DFT results

TlInS2-II (R-3m) / LAK / calculated minimum vertical band gap 2.106 eV [observed: TlInS2 (layered, C2/c): smallest direct gap 2.58 eV (10 K, absorption and reflection spectroscopy)]
InB2N3 (Cmc21, #36), +0.75% biaxial strain in the (100) plane / DFT (PBEsol) / longest In–X distance (X = first-shell neighbor) 2.354 angstrom / strain along the (100) plane normal -0.277 %
Au (Fm-3m, #225) / SCAN / N(E) within ~0.2 eV of E_F 0.276 states/eV per atom / mean magnitude of the group velocity on the Fermi surface 13.91 10⁵ m/s
TiSeN2S (I-4m2, #119), on the lattice of ZrSeN2S / DFT (PBEsol) / N(E) within ~0.2 eV of E_F 0.708 states/eV per atom
Y2ScAlN4 (I4/mmm, #139) / mBJ (remark: doubtful) / conduction-band effective mass 0.41 m_0
Pt (Fm-3m, #225) / EAM (force field) / average volume per atom 15.1 Å^3/atom [observed: volume 15.09 Å³/atom (diffraction)]
Zr6CN3 (R3, #146), +2.25% uniaxial strain along [0001], other dimensions held / DFT (PBE) / N(E) within ~0.2 eV of E_F 0.635 states/eV per atom / E(ε) − E(0) 7.908 meV per atom / uniaxial stress (tension positive) 7.465 GPa
HfReS2Te2 (Imm2) / DFT (PBE) / calculated bandgap energy 0.00 eV
β-GaS (P63/mmc), +1.5% uniaxial strain along [1-100], other dimensions held / PET-OMAD-S+D3(BJ) (machine-learned potential) / E(ε) − E(0) 1.732 meV per atom / uniaxial stress (tension positive) 1.760 GPa
Hg6SSe4Te (P3m1, #156), on the lattice of Cd6SSe4Te / DFT (PBE) (remark: doubtful) / c44 10.50 GPa / ν (Hill average) 0.394 / longitudinal wave speed c_L in a polycrystal 2.839 km s⁻¹ / polycrystalline transverse sound velocity 1.188 km s⁻¹ / elastic-constant Debye temperature T_D 128.5 K
CaCo2O4 (Cmcm) / r2SCAN meta-GGA / energy per atom referenced to the Pnma structure 118.9 meV per atom
Al2Cu (P-3m1, #164), +1% uniaxial strain along [1-100] / DFT (PBEsol) / N(E) within ~0.2 eV of E_F 0.243 states/eV per atom / mean magnitude of the group velocity on the Fermi surface 10.02 10⁵ m/s / E(ε) − E(0) 0.359 meV per atom / uniaxial stress (tension positive) 1.127 GPa